DFT results

Compound & Symmetry & Case & Functional & Remark & Result & measured \\
\hline
SnTaTiSe6 & No. 156 & at 4 gigapascals & MS2 & - & density of states within about 0.2 eV of the Fermi level 0.298 states/eV per atom & - \\
Pb3Si & No. 186 & - & PBE & - & density 7.271 g/cm³; mean distance to the nearest neighbour 2.791 Å; lattice constant a 4.631 Å; lattice constant c 15.98 Å; mean distance from the Pb site to its 4 nearest neighbours 2.943 Å & - \\
PdTi2ZrSi4 & No. 6 & uniaxially strained by +3% along [010] & PBEsol & - & energy relative to the unstrained cell 6.125 meV/atom; uniaxial stress, positive in tension 4.236 GPa & - \\
InAs & No. 186 & using the InSb cell parameters & PET-OMat-S+D3(BJ) (machine-learned potential) & without LO-TO splitting & highest zone-center phonon frequency 157 cm⁻¹ & unstrained InAs (zinc blende, F-43m): highest zone-centre phonon = 217.3 cm⁻¹ (300 K, Raman) \\
Mo2NiNaO8 & No. 13 & - & PBE+U & - & computed gap between filled and empty bands at the mesh's k-points, which can be wider than the band gap (0 if under 0.1 eV) 0.00 eV & - \\
Ti3NbHf2C6 & No. 12 & -3.6% (001) biaxial strain & WC & - & density of states within about 0.4 eV of the Fermi level 0.213 states/eV per atom & - \\
KO3Cl phase II & - & - & GW (G0W0@PBE) & - & computed smallest direct gap 8.502 eV & KO3Cl (P21/m): band gap = 8.0 eV (reflection and photoemission yield spectra) \\
Sn3Se5S & - & sheet, -1% biaxial strain in its plane & LDA & - & electron affinity 5.51 eV & - \\
CuIr & No. 187 & +2.25% (0001) biaxial strain & PBEsol & - & lattice constant a 2.714 Å; lattice constant c 4.199 Å; density 15.86 g/cm³; mean distance to the nearest neighbour 2.619 Å; shortest distance from Cu to its first shell of neighbours 2.619 Å; longest distance from Cu to its first shell of neighbours 2.714 Å & - \\
MoTiSnTe6 & No. 8 & -0.5% (001) biaxial strain & rev-vdW-DF2 & - & density of states within about 0.2 eV of the Fermi level 0.508 states/eV per atom; energy relative to the unstrained cell 0.459 meV/atom; mean in-plane stress, positive in tension -0.482 GPa & - \\
GeSnBr2I2 & No. 160 & uniaxially strained by +2.4% along [1-100] & rev-vdW-DF2 & - & volume 35.1 Å³ per atom & - \\
BiLiTe2 & No. 160 & - & PBE & - & density 5.026 g/cm³; mean distance to the nearest neighbour 2.866 Å; lattice constant a 5.117 Å; lattice constant c 20.59 Å; mean distance from the Bi site to its 4 nearest neighbours 3.011 Å & - \\